Simulation summary

Crystal & Space group & System & Functional & Remark & Result & expt. \\
\hline
cubic CrFeCoGe (chromium iron cobalt germanide) & F$\bar{4}$3m & - & PBEsol & doubtful & Θ$_D$ (elastic) 467.4 K & - \\
gamma-gallium(II) selenide & - & uniaxial strain ε = +0.8% along [11$\bar{2}$0] & HSE06+D3 & - & computed smallest valence-to-conduction band gap at the same k-point 1.824 eV; strain-induced change in total energy 0.374 meV/atom; uniaxial tensile stress (negative in compression) 0.967 GPa & unstrained GaSe (R3m): band gap = 2.0 eV \\
trigonal B$_3$N$_2$P & P3m1 & - & MACE-MPA-0 (machine-learned potential) & - & cell volume per atom 7.7 Å3/atom & - \\
tetragonal Zr$_2$GaSb$_3$ (zirconium gallium antimonide) & P$\bar{4}$m2 & - & SevenNet-0 (machine-learned potential) & - & B$_0$ 92 GPa & - \\
monoclinic SrGeNb$_2$O$_8$ & C2/m & (001)-plane biaxial strain: -2% & rev-vdW-DF2 & - & cell volume per atom 14.7 Å3/atom & - \\
hexagonal CuZn$_2$Ga intermetallic & P6$_3$/mmc & at the lattice parameters of RhZn$_2$Ga & r2SCAN+SOC & - & density of states N(E) averaged over approximately E$_F$ ± 0.2 eV 0.276 states/eV per atom & - \\
orthorhombic BeHgMgSe$_3$ (beryllium mercury magnesium selenide) & Imm2 & - & r2SCAN & - & enthalpy of formation -0.81 eV/atom & - \\
Nb2WMo & Cmm2 & - & PBEsol & - & density of states N(E) averaged over approximately E$_F$ ± 0.2 eV 0.639 states/eV per atom; average electron speed at the Fermi level 6.327 10⁵ m/s; arithmetic mean of the Voigt and Reuss shear moduli 90.10 GPa; Young's modulus (Voigt–Reuss–Hill average) 239.8 GPa; direction-averaged Drude plasma frequency 7.341 eV; bulk resistivity × MFP, directional mean 7.177 10⁻¹⁶ Ω m² & - \\
Zn2Hg2SSe2Te & Pmm2 & - & r2SCAN+D3(BJ)-ATM & doubtful & hole eff. mass (directional harmonic avg.) 0.108 m_e & - \\
rhombohedral La$_2$Au intermetallic & R$\bar{3}$m & - & vdW-DF3-opt2 & - & cell volume per atom 32.1 Å3/atom & - \\
trigonal Al$_3$GaN$_3$Sb & P3m1 & - & LDA (VWN) & - & computed VBM–CBM gap 0.00 eV & - \\
rhombohedral In$_2$ZnSiO$_6$ & R3 & - & MACE-MPA-0 (machine-learned potential) & - & cell volume per atom 11.1 Å3/atom & - \\
monoclinic scandium sesquisulfide & P2$_1$/m & - & r2SCAN & - & mean distance between the S site and its first-shell neighbors 2.603 angstrom & - \\
triclinic Hf$_3$ZrO$_8$ (hafnium zirconium oxide) & P1 & - & BEEF-vdW & - & enthalpy of formation -3.57 eV/atom & - \\
monoclinic Bi$_2$Se$_2$IBr & Pm & uniaxial strain ε = +1.6% along [001] & DD-r2SCANH & - & computed VBM–CBM gap 2.15 eV & - \\
hexagonal ZrRuC (zirconium ruthenium carbide) & P$\bar{6}$2m & - & PET-OMAD-S (machine-learned potential) & - & B$_0$ 254 GPa & - \\
tetragonal TiAgCu intermetallic & I4mm & - & PBEsol & - & net magnetization 0.11 μB per atom & - \\
tetragonal Hf$_2$TiRh$_3$ intermetallic & P4/mmm & - & LDA & - & enthalpy of formation -0.81 eV/atom & - \\
LaNiCuGa & R3m & - & MS1 & - & density of states N(E) averaged over approximately E$_F$ ± 0.2 eV 0.667 states/eV per atom; average electron speed at the Fermi level 4.165 10⁵ m/s & - \\
trigonal ScCsGeBr$_6$ & P312 & shear strain of +4.5% between the [11$\bar{2}$0] and [0001] directions & PET-OMAD-S (machine-learned potential) & - & strain-induced change in total energy 1.158 meV/atom; shearing stress 0.204 GPa & - \\
triclinic GaTeH & P1 & - & HSE06+D3(BJ) & - & computed VBM–CBM gap 1.88 eV & - \\
Ti2VSi3 & Amm2 & +1.6% biaxial strain in the (100) plane, other dimensions held & LDA & - & computed VBM–CBM gap 0.00 eV & - \\
monoclinic Y$_4$N$_2$Br$_3$Cl$_3$ & Cm & - & PBEsol & - & mean clamped-ion dielectric constant 4.189; directionally averaged long-wavelength refractive index 2.047 & - \\
tetragonal K$_2$CdSnS$_4$ (potassium cadmium tin sulfide) & I$\bar{4}$2m & pressure: 4.5 GPa & PBEsol+D3(BJ) & - & computed smallest valence-to-conduction band gap at the same k-point 2.276 eV & - \\
rhombohedral Sr$_2$OsGa intermetallic & R3m & - & r2SCAN & - & D$_{calc}$ 5.442 g cm⁻³; avg. NN distance r$_{NN}$ 2.857 angstrom; lattice parameter a 4.287 angstrom; mean distance d$_{avg}$ of the 3 nearest atoms from the Os site 2.475 angstrom & - \\
rhombohedral Zr$_2$Ir$_3$In$_2$ intermetallic & R$\bar{3}$m & - & SevenNet-l3i5 (machine-learned potential) & - & arithmetic mean of the Voigt and Reuss shear moduli 35.70 GPa; Young's modulus (Voigt–Reuss–Hill average) 99.03 GPa; stiffness matrix element C11 210.5 GPa; stiffness matrix element C12 141.6 GPa; stiffness matrix element C13 101.6 GPa; stiffness matrix element C33 209.4 GPa & - \\
trigonal CaVZnF$_6$ (calcium vanadium zinc fluoride) & P312 & (0001)-plane biaxial strain: +3.6% & CAM-B3LYP & - & cell volume per atom 13.6 Å3/atom & - \\
IrGe & P213 & on the lattice of CoGe & MACE-MPA-0 (machine-learned potential) & - & minimum optical phonon frequency ω$_{min}$ at the Γ point (imaginary modes negative) 131.6 cm^-1 & - \\
orthorhombic Sr$_2$PtGe (strontium platinum germanide) & Amm2 & - & PET-OMAD-S (machine-learned potential) & - & minimum optical phonon frequency ω$_{min}$ at the Γ point (imaginary modes negative) 50.69 cm^-1 & - \\
Ti₂RuMoC₄ & P2/m & - & PET-MAD-S 1.6 (machine-learned potential) & - & B$_0$ 273 GPa & - \\
cubic HfZr$_3$Zn$_4$ intermetallic & Im$\bar{3}$m & - & r2SCAN & - & D$_{calc}$ 8.153 g cm⁻³; avg. NN distance r$_{NN}$ 2.869 angstrom; lattice parameter a 6.625 angstrom; mean distance d$_{avg}$ of the 12 nearest atoms from the Zr site 3.016 angstrom & - \\
orthorhombic BaMgTe$_2$ (barium magnesium telluride) & Cmcm & - & LDA & - & cell volume per atom 34.9 Å3/atom & - \\